DFT results

ordered Hf0.8Zr0.2S1.2Se0.8 (P3m1), at 0.5 GPa by TPSSh -> computed band gap 1.1 eV
beta-MnO2 by LDA -> computed band gap 0.0 eV [experimental value: band gap 0.26 eV (powder)]
C2H6Cl5TaSe (Cmc21) by mTASK -> computed band gap 3.2 eV
ordered AgInSe1.25S0.75 (P1), -2% biaxial strain in the (001) plane by sX-LDA -> computed band gap 1.2 eV
intermetallic HfFe4Al8 (I4/mmm), at 10 GPa by HSE06 -> computed band gap 0.0 eV
scheelite-type LuVO4 (I41/a), -3.6% biaxial strain in the (110) plane, other dimensions held by PBEsol -> computed band gap 2.4 eV [experimental value: unstrained LuVO4 (I41/amd): band gap 3.79 eV (normal-incidence reflectance maximum)]
AgC2N3 (Cmcm), +2% uniaxial strain along [001], other dimensions held by HSE06 -> computed band gap 4.0 eV
intermetallic PdPt5 (C2/m), at 7.5 GPa by SCAN -> computed band gap 0.0 eV
palladium gold antimonide (PdAuSb2) (P-3m1), at 4 GPa by PBEsol -> computed band gap 0.0 eV
C5FeO5 (C2/c) by HSE06+D3 -> computed band gap 4.9 eV
intermetallic IrCoAl2 (P4/mmm), +3% biaxial strain in the (001) plane, other dimensions held by WC -> computed band gap 0.0 eV
Mg2Sn5Se3Te4 (Imm2) by HSE06 -> computed band gap 0.5 eV
In2PbZrO6 (R3) by QSGW -> computed band gap 4.5 eV
InBi2S4I (C2/m), +3% biaxial strain in the (001) plane, other dimensions held by r²SCAN -> computed band gap 1.4 eV
TiSTe (R-3m) by HSE06 -> computed band gap 0.0 eV
strontium aluminum zirconium oxide (SrAl2ZrO6) (R32) by r²SCAN -> computed band gap 4.0 eV